Simulation summary

Rb2AgNbS4 [Fddd] by PET-MAD-S 1.6 (machine-learned potential) -> volume 30.1 Å³ per atom; vs experimental value: volume 29.60 Å³/atom (diffraction)
CrMnSe4, sheet by DFT-PBEsol -> work function 5.31 eV